When rutile GeO$_{2}$ (biaxially strained by +1% in the (001) plane) is calculated with r²SCAN, the volume is 9.5 Å³ per atom. Measurements on unstrained GeO2 (P42/mnm) find a volume of 9.20 Å³/atom (diffraction).
When ordered Si$_{0.5}$Ge$_{0.375}$Sn$_{0.125}$ [Pm] (biaxially strained by -1.5% in the (100) plane) is calculated with GGA-PBE, the volume is 22.7 Å³ per atom.
When ordered Ge$_{0.5}$Si$_{2.5}$N$_{4}$ [I-4] is calculated with MACE-MPA-0 (machine-learned potential), the volume is 10.1 Å³ per atom.
When AuCd-type MoIr is calculated with GGA-PBE, the volume is 15.0 Å³ per atom. In experiments on it, the volume is 14.64 Å³/atom (diffraction).